Simulation summary

formula & space group & system & observed & method & atomic volume [Å3/atom] \\
\hline
ScSe3 & #63 & - & - & vdW-DF-cx & 20.7 \\
Ba5PbBi2 & #63 & - & - & DFT-r2SCAN & 46.1 \\
CdSiP2 & P-4m2 & - & - & DFT-r2SCAN & 21.2 \\
CeRhIn4Sb & P4/mmm & - & - & r2SCAN+rVV10 & 23.6 \\
Ta7Nb8TlC16 & #2 & - & - & DFT-r2SCAN & 11.4 \\
ZnHf6N3 & #11 & - & - & DFT-r2SCAN & 15.2 \\
RbFe2P2 & #139 & non-spin-polarized & - & DFT-r2SCAN & 19.1 \\
Y3Sc2Ga3O12 garnet & - & - & - & DFT-HSE06 & 12.1 \\
Zr4GaC2 & #194 & - & - & r2SCAN+rVV10 & 17.0 \\
Ta2Ru3Sn2 & #160 & - & - & DFT-r2SCAN & 17.4 \\
Ti4C3 & C2/m & - & - & r2SCAN+rVV10 & 11.5 \\
Ba24Sr11CaO36 & #25 & - & - & r2SCAN0 & 19.5 \\
CaPb16Zn3Ti4Nb8O48 & Cm & - & - & DFT-r2SCAN & 13.9 \\
Tl2Ni3F8 & #166 & - & - & r2SCAN+U & 16.2 \\
Mg3Hf2In3 & #123 & - & - & DFT-r2SCAN & 22.0 \\
IrGe32Si31 & #215 & - & - & DFT-r2SCAN & 21.3 \\
La4YIrSb2 & #62 & - & - & DFT-r2SCAN & 30.5 \\
SrSiO3 & Pm-3m & - & SrSiO3 (C2/c): volume = 14.92 Å³/atom (293 K, diffraction) & DFT-HSE06 & 9.7 \\
Ba8AuTa7O16N8 & #99 & - & - & DFT-r2SCAN & 14.2 \\
Na6SrBr8 & #225 & - & - & r2SCAN+rVV10 & 28.0 \\
Sc2PtSi3 & #69 & - & - & DFT-r2SCAN & 17.4 \\
NeCu64 & #225 & non-spin-polarized & - & DFT-r2SCAN & 11.6 \\
MgCu2-type SrAl2 & #227 & - & - & DFT-r2SCAN & 23.5 \\
BiWO4 & #63 & - & - & r2SCAN+rVV10 & 13.5 \\
LaCu7O12 & #204 & - & - & r2SCAN+U & 9.7 \\
SiPN3 & #4 & - & - & DFT-r2SCAN & 11.2 \\
MgGa2Te4 & I-4 & - & - & r2SCAN+rVV10 & 32.0 \\
Fe6CoGe & R-3m & - & - & DFT-r2SCAN & 11.8 \\
CrZrSbO6 & P42nm & - & - & DFT-HSE06 & 11.4 \\
Cs2O2 & #71 & - & volume = 26.11 Å³/atom (diffraction) & DFT-r2SCAN & 26.3 \\
SmGaSb2 & #20 & - & volume = 25.77 Å³/atom (295 K, diffraction) & r2SCAN+rVV10 & 25.9 \\
Eu3(BO3)2 & #15 & - & Eu3(BO3)2 (R-3c): volume = 13.54 Å³/atom (diffraction) & DFT-r2SCAN & 13.5 \\